GGA-PBEsol run on beta-brass (CuZn), biaxially strained by -0.75% in the (111) plane finished: volume = 12.2 Å³ per atom [observed: unstrained CuZn (Pm-3m): volume = 12.77 Å³/atom (diffraction)]
r²SCAN run on Ba2AgAu4Sb3 [#115], +0.75% strain applied along the [110] axis finished: volume = 26.0 Å³ per atom
SevenNet-l3i5 (machine-learned potential) run on ZrV2N [#65], at 5 gigapascals finished: volume = 13.4 Å³ per atom
r²SCAN+D3(BJ) run on TaO2 [Fmm2] finished: volume = 12.5 Å³ per atom [observed: TaO2 (I41/a): volume = 11.31 Å³/atom (diffraction)]
GGA-PBEsol run on CdScSbS [#160] finished: volume = 29.3 Å³ per atom
SCAN+rVV10 run on Ba3N [Cmme] finished: volume = 41.0 Å³ per atom
PET-OMat-S (machine-learned potential) run on ScHfZr6 [#187] finished: volume = 23.3 Å³ per atom
PET-OMAD-S (machine-learned potential) run on ordered Ge0.875Si0.125 [#115], +1% strain applied along the [100] axis finished: volume = 22.5 Å³ per atom